Simulation summary

ilmenite-type MgGeO3 (space group R-3, #148) by r²SCANh -> calculated least direct gap 6.06 eV, density 5.01 g/cm³, energy above competing phases 9 meV/atom; vs expt.: density = 4.97 g/cm³ (ilmenite); MgGeO3 (Pbca): optical gap = 5.68 eV (polycrystal, 295 K, diffuse reflectance)
SrCrO2 (space group P4/mmm), double counting: following, kelvin: 600 by PBEsol+DMFT at 600 K -> magnetic ions' share of the states at the poorer edge of the gap by DMFT, taken as 0 if there is no gap or a wide band sets it 69 %
(NH4)2CoCl6 (space group I4/m) by r²SCAN+rVV10 -> energy of formation -0.73 eV/atom
rhombohedral CrCl3 (space group R-3) by r²SCAN+rVV10 -> density 2.98 g/cm³, energy above competing phases -301 meV/atom, cohesive energy 3.51 eV/atom; vs expt.: CrCl3 (hexagonal): density = 2.87 g/cm³ (298 K); CrCl3 (phase not stated): cohesive energy = 3.19 eV per atom (heats of formation)
ordered Mg0.25Zn0.75Se (space group P-43m, #215) by r²SCAN, under hydrostatic pressure -> bulk modulus under hydrostatic pressure 61 GPa
ordered In0.5Al2.5Se4 (space group C2, #5) by HSEsol -> calculated band gap 2.84 eV
Cs3AgTe2 (space group R-3c) by hybrid DFT (HSE06) -> calculated band gap 2.71 eV
RbLiMoO4 (space group Cc) by DFT (r2SCAN) -> calculated band gap 5.04 eV
LiRh3NbO8 (space group R-3m, #166) by DFT (r2SCAN) -> density 5.84 g/cm³, energy above competing phases 150 meV/atom, cohesive energy 5.11 eV/atom, states at Fermi level 0.16 per eV per atom
Eu2O2Br (space group I4/mmm) by DFT (PBE) -> energy of formation -2.75 eV/atom
Au3TlIn8 (space group Pm-3m, #221) by DFT (r2SCAN) -> density 9.38 g/cm³, cohesive energy 2.82 eV/atom, states at Fermi level 0.33 per eV per atom
LuOCl (space group Pmmn) by r²SCAN+rVV10 -> density 6.12 g/cm³, energy above competing phases 73 meV/atom, cohesive energy 6.30 eV/atom
Sr4SiI4 (space group C2/m) by hybrid DFT (HSE06) -> calculated band gap 0.79 eV
NaAg2AlF6 (space group Fm-3m, #225) by DFT (PBE) -> volume 13.2 Å³/atom
CuBeP (space group P4/nmm), no spin by DFT (r2SCAN) -> shear modulus 62 GPa, Young's modulus 160 GPa
Dy3Cu4Ge4 (space group Immm) by DFT (PBE) (remark: 4f moments left out) -> net moment 0.00 μB/atom
Li2AlGe (space group F-43m) by DFT (r2SCAN) -> energy of formation -0.12 eV/atom
SnSi3S8 (space group P-4) by DFT (r2SCAN) -> volume 23.9 Å³/atom
SrPt2ZnGa (space group I4mm) by DFT (r2SCAN) -> net moment 0.00 μB/atom
K2PdAs2 (space group Cmcm, #63) by hybrid DFT (HSE06) -> calculated band gap 0.00 eV
Sc2Ni2Si (space group Fdd2, #43) by DFT (r2SCAN) -> net moment 0.00 μB/atom
Tb3O4I (space group Cmcm, #63) by DFT (PBE) (remark: 4f moments left out) -> net moment 0.00 μB/atom
GdIrB4 (space group Cmmm, #65) by DFT (r2SCAN) -> density 10.45 g/cm³, energy above competing phases 15 meV/atom, cohesive energy 6.61 eV/atom, states at Fermi level 0.19 per eV per atom
HfBeGa (space group P63/mmc) by DFT (r2SCAN) -> volume 14.8 Å³/atom
CuAuI4 (space group P2/c) by hybrid DFT (HSE06) -> volume 40.7 Å³/atom
LiDyO2 (space group P21/c, #14) by hybrid DFT (HSE06) (remark: 4f moments left out) -> net moment 0.00 μB/atom
MnIr (space group I41/amd, #141) by DFT (r2SCAN) -> largest atomic moment 3.51 μB, magnetisation 0.00 T, size of the spin polarisation at Fermi level 0.0 %, lead of parallel spins over the best other order -420 meV per magnetic atom
ScNiSi (space group Imm2, #44) by DFT (r2SCAN) -> density 4.95 g/cm³, energy above competing phases 16 meV/atom, cohesive energy 5.34 eV/atom, states at Fermi level 0.39 per eV per atom
BaYCu2O5 (space group P4/mmm) by DFT (r2SCAN) -> density 6.46 g/cm³, energy above competing phases 22 meV/atom, cohesive energy 5.25 eV/atom, states at Fermi level 0.04 per eV per atom
Na3Cr4O12 (space group P1, #1) by r²SCAN+U -> largest atomic moment 2.32 μB, magnetisation 0.00 T, lead of parallel spins over the best other order -2 meV per magnetic atom
TaMoO4 (space group I41md, #109) by hybrid DFT (HSE06) -> calculated least direct gap 1.76 eV, density 7.99 g/cm³
CsCdSb (space group P-6m2, #187) by hybrid DFT (HSE06) -> calculated band gap 0.67 eV